Nd3TaO7 (C2221): calculated and measured properties

Volume. Experiment gives 14.38 Å³/atom (298 K, diffraction). Calculations give 14.7 Å³/atom with r2SCAN meta-GGA and 14.46 Å³/atom with GGA-PBEsol.